DFT results

| compound | space group | experiment | method | result |
|---|---|---|---|---|
| CaGe2NbO7 | No. 5 | - | r2SCAN meta-GGA | bandgap pressure coefficient αP -5.3 meV/GPa; calculated band gap volume deformation potential 0.69 eV; calculated volume deformation potential of the minimum direct band gap -0.01 eV; logarithmic derivative of the magnetic moment with respect to volume 0.09; bulk modulus of elasticity 129 GPa |
| Cu2(SO4)3 | No. 148 | - | r2SCAN meta-GGA | bandgap pressure coefficient αP 9.9 meV/GPa; calculated band gap volume deformation potential -0.57 eV; calculated volume deformation potential of the minimum direct band gap -1.80 eV; logarithmic derivative of the magnetic moment with respect to volume 0.05; bulk modulus of elasticity 57.5 GPa |
| Na4Al3Si3O12(BH4) | P-43n | - | r2SCAN meta-GGA | bandgap pressure coefficient αP 69.6 meV/GPa; calculated band gap volume deformation potential -3.90 eV; calculated volume deformation potential of the minimum direct band gap -3.90 eV; bulk modulus of elasticity 56.1 GPa |
| MnSb2O6 | P321 | - | r2SCAN+U | bandgap pressure coefficient αP 0.6 meV/GPa; calculated band gap volume deformation potential -0.09 eV; calculated volume deformation potential of the minimum direct band gap -0.09 eV; logarithmic derivative of the magnetic moment with respect to volume 0.04; bulk modulus of elasticity 156 GPa |
| C12H18N4 | No. 14 | - | r2SCAN+rVV10 | bandgap pressure coefficient αP 28.9 meV/GPa; calculated band gap volume deformation potential -0.32 eV; calculated volume deformation potential of the minimum direct band gap 0.16 eV; bulk modulus of elasticity 11.2 GPa |
| CuCrHfS4 | No. 74 | - | r2SCAN meta-GGA | bandgap pressure coefficient αP -27.9 meV/GPa; calculated band gap volume deformation potential 2.56 eV; calculated volume deformation potential of the minimum direct band gap 2.56 eV; logarithmic derivative of the magnetic moment with respect to volume 0.44; bulk modulus of elasticity 91.6 GPa |
| C20H22B2N2O14 | No. 2 | - | r2SCAN+rVV10 | bandgap pressure coefficient αP -143 meV/GPa; calculated band gap volume deformation potential 2.39 eV; calculated volume deformation potential of the minimum direct band gap 0.50 eV; bulk modulus of elasticity 16.8 GPa |
| CaCu(CO3)2 | No. 2 | - | r2SCAN meta-GGA | bandgap pressure coefficient αP -47.3 meV/GPa; calculated band gap volume deformation potential 3.39 eV; calculated volume deformation potential of the minimum direct band gap 3.02 eV; logarithmic derivative of the magnetic moment with respect to volume 0.12; bulk modulus of elasticity 71.7 GPa |
| BaIr4Se8 | C2/m | - | r2SCAN meta-GGA | bandgap pressure coefficient αP -0.1 meV/GPa; calculated band gap volume deformation potential 0.01 eV; calculated volume deformation potential of the minimum direct band gap -0.93 eV; bulk modulus of elasticity 97.4 GPa |
| GaVO3 | No. 62 | - | r2SCAN+U | bandgap pressure coefficient αP -3.8 meV/GPa; calculated band gap volume deformation potential 0.74 eV; calculated volume deformation potential of the minimum direct band gap 1.87 eV; logarithmic derivative of the magnetic moment with respect to volume 0.21; bulk modulus of elasticity 195 GPa |
| RbZn4P3 | No. 123 | - | r2SCAN meta-GGA | bandgap pressure coefficient αP 15.4 meV/GPa; calculated band gap volume deformation potential -0.64 eV; calculated volume deformation potential of the minimum direct band gap -0.64 eV; bulk modulus of elasticity 41.4 GPa |
| Fe2Ge3 | No. 116 | - | r2SCAN meta-GGA | bandgap pressure coefficient αP 25.6 meV/GPa; calculated band gap volume deformation potential -2.77 eV; calculated volume deformation potential of the minimum direct band gap -2.45 eV; logarithmic derivative of the magnetic moment with respect to volume 2.84; bulk modulus of elasticity 108 GPa |
| Rb2GeSe3 | C2/m | - | r2SCAN+rVV10 | bandgap pressure coefficient αP -25.1 meV/GPa; calculated band gap volume deformation potential 0.41 eV; calculated volume deformation potential of the minimum direct band gap -0.04 eV; bulk modulus of elasticity 16.5 GPa |
| wurtzite CdS | No. 186 | pressure slope of the gap 45 meV/GPa (direct), bulk modulus 60.7 GPa | r2SCAN+rVV10 | bandgap pressure coefficient αP 38.0 meV/GPa; calculated band gap volume deformation potential -2.39 eV; calculated volume deformation potential of the minimum direct band gap -2.39 eV; bulk modulus of elasticity 63.0 GPa |
| Sr3N2 | Ia-3 | - | r2SCAN meta-GGA | bandgap pressure coefficient αP 20.4 meV/GPa; calculated band gap volume deformation potential -1.12 eV; calculated volume deformation potential of the minimum direct band gap -1.12 eV; bulk modulus of elasticity 54.9 GPa |
| MnSc2S4 | No. 12 | - | r2SCAN meta-GGA | bandgap pressure coefficient αP -63.1 meV/GPa; calculated band gap volume deformation potential 4.13 eV; calculated volume deformation potential of the minimum direct band gap 4.13 eV; logarithmic derivative of the magnetic moment with respect to volume 0.12; bulk modulus of elasticity 65.3 GPa |